{"compound": "NiCu", "system": "(001)-oriented slab, about 8 Å thick ({10-11} on the underlying hexagonal axes), with Ag for the outermost Cu", "method": "vdW-DF-cx", "net moment [μB/atom]": 0.16}
{"compound": "triclinic CuAsO₂", "space_group": "P-1", "system": "two-dimensional crystal, 1 layer", "method": "MS1", "electron affinity [eV]": 2.58}
{"compound": "Ga5AlNP5", "space_group": "Pm", "method": "r2SCAN", "lattice constant a [Å]": 5.261, "lattice constant b [Å]": 3.752, "lattice constant c [Å]": 11.32}
{"compound": "orthorhombic TiPdAu₂", "space_group": "Pmmn", "system": "(001) face, 9.9 Å film", "method": "r2SCAN", "density of states within about 0.2 eV of the Fermi level [states/eV per atom]": 0.799}
{"compound": "wurtzite-stannite Cu₂ZnSiSe₄", "system": "Au at the Cu position (AuCu), 1 in 8", "method": "PBEsol", "substitution energy [eV]": 0.75}
{"compound": "tetragonal Ta₃Ag₂", "space_group": "I4/mmm", "system": "(110) face, 4.7 Å film", "method": "r2SCAN", "mean distance to the nearest neighbour [Å]": 2.666, "distance between the film's outermost nuclei [Å]": 2.600, "shortest distance between two atoms [Å]": 2.597}
{"compound": "Y4HfRh5", "space_group": "P4/mmm", "system": "(110) surface, 4.7 Å film", "method": "r2SCAN", "work function [eV]": 3.39}
{"compound": "tetragonal MoGeSi", "space_group": "P4/nmm", "method": "rSCAN", "density of states within about 0.4 eV of the Fermi level [states/eV per atom]": 0.126}
{"compound": "Al2V2O7", "space_group": "C2/c", "system": "(001) surface, 4.8 Å film", "method": "MGGAC", "ionization energy [eV]": 5.71}
{"compound": "monoclinic Ga₇PAs₂Sb₄", "space_group": "Cm", "system": "S at the As position (SAs) (site 2 of 2), 1 in 6", "method": "PBEsol", "remark": "doubtful", "substitution energy [eV]": 0.00}
{"compound": "tetragonal YbPb", "space_group": "P4/mmm", "system": "(101) face, 11.0 Å film", "method": "HSE06", "work function [eV]": 3.73}
{"compound": "NiSb2O6", "space_group": "P42/mnm", "system": "(100) surface, 7.0 Å film", "method": "PBEsol", "electron affinity [eV]": 6.37}
{"compound": "orthorhombic Ca₂Pt₃NiGe₄", "space_group": "C222", "method": "PBEsol", "density of states within about 0.4 eV of the Fermi level [states/eV per atom]": 0.517}
{"compound": "monoclinic Na₄NiPdCr₂F₁₄", "space_group": "C2/m", "method": "LDA+U", "largest spin moment on one atom [μB]": 2.410}
{"compound": "B2 OsAl", "system": "(110) face, 12.7 Å film", "method": "LDA", "density of states within about 0.2 eV of the Fermi level [states/eV per atom]": 0.859}
{"compound": "tetragonal Ni₅SiSe₂", "space_group": "I4/mmm", "system": "two-dimensional crystal, 3 layers", "method": "r2SCAN", "work function [eV]": 4.75}
{"compound": "Hf3TiS4Se4", "space_group": "Pm", "system": "sheet, 1 layer", "method": "LDA", "remark": "doubtful: it includes the strain energy of another functional's geometry", "energy of formation [eV/atom]": -1.46}
{"compound": "orthorhombic Sc₇Co₂Se₂", "space_group": "Imm2", "method": "MACE-MPA-0 (machine-learned potential)", "volume [Å³/atom]": 19.7}
{"compound": "lithium niobate-type MgTiO₃", "method": "PBEsol", "shear modulus (Hill average) [GPa]": 84.06, "Young's modulus (Hill average) [GPa]": 216.7, "elastic constant C11 [GPa]": 318.6, "elastic constant C12 [GPa]": 128.3}
{"compound": "monoclinic Ir₃Rh", "space_group": "C2/m", "system": "neutral Ir antisite on the Rh site (IrRh), 32-atom cell", "method": "r2SCAN", "mean outward shift of the defect site's first shell of neighbours [Å]": -0.002, "largest shift of a host atom [Å]": 0.008}
{"compound": "Ba2SrBi2", "space_group": "P-3m1", "method": "r2SCAN", "elastic constant C33 [GPa]": 36.49, "elastic constant C44 [GPa]": 15.22, "highest zone-centre vibration of the computed cell [cm⁻¹]": 102.5, "energy of mixing from Sr3Bi2 and Ba3Bi2 in the P-3m1 structure [meV/atom]": 26.57, "Poisson's ratio (Hill average)": 0.317, "longitudinal speed of sound in a polycrystal [km/s]": 2.664}
{"compound": "tetragonal RbReO₄", "space_group": "I4₁/a", "system": "(001) face, 6.5 Å film", "method": "HSE06", "mean distance to the nearest neighbour [Å]": 1.927, "distance between the film's outermost nuclei [Å]": 5.155, "shortest distance between two atoms [Å]": 1.713}
{"compound": "hexagonal SnGe₂C", "space_group": "P-6m2", "system": "neutral C self-interstitial (Cᵢ), 32-atom cell", "method": "r2SCAN", "largest shift of a host atom [Å]": 0.575}
{"compound": "tetragonal CaPtAl", "space_group": "P4/nmm", "system": "Sr at the Ca position (SrCa), 1 in 8", "method": "PET-OMat-S (machine-learned potential)", "substitution energy [eV]": 0.29}
{"compound": "ZrGe", "space_group": "Pnma", "system": "(001) surface, 8.1 Å film", "method": "HSE06", "density of states within about 0.2 eV of the Fermi level [states/eV per atom]": 0.427}
{"compound": "monoclinic ZrS₂", "space_group": "P2₁/m", "system": "(100) face, 14.4 Å film", "method": "HISS", "ionization energy [eV]": 6.99, "lab value": "ZrS2 (P-3m1): ionisation energy 6.9 eV (single crystal, (001) face, photoemission threshold)"}
{"compound": "Sc6MnBi2", "space_group": "P-62m", "system": "Si substituting for Bi, 16.7% Si", "method": "HSE06", "density of states within about 0.4 eV of the Fermi level [states/eV per atom]": 0.441}
{"compound": "tetragonal Pd₄Zn₂SnGe", "space_group": "P4/mmm", "system": "Ni at the Zn position (NiZn) (8-fold site), 1 in 8", "method": "r2SCAN", "lattice constant a [Å]": 4.349, "lattice constant c [Å]": 6.385, "mean distance from the doped site to its 8 nearest neighbours [Å]": 2.650, "change in volume per atom [%]": -1.133}
{"compound": "plumboselite (Pb3SeO5)", "space_group": "Cmc21", "system": "sheet, 1 layer", "method": "HSE06", "calculated smallest direct gap [eV]": 4.115}
{"compound": "Nb₂Cu", "system": "(001)-oriented slab, about 9 Å thick, with Zr for the outermost Nb", "method": "r2SCAN", "work function [eV]": 3.97}
{"compound": "rhombohedral NaGdSe₂", "space_group": "R-3m", "system": "(11-20) face, 4.1 Å film", "method": "PBEsol", "net moment [μB/atom]": 1.75}
{"compound": "Cu2ZnSnSe4", "space_group": "I-42m", "system": "Mo substituting for Sn, 1 in 5", "method": "LDA", "net spin moment of the cell [μB]": 1.932, "largest spin moment on one atom [μB]": 1.260}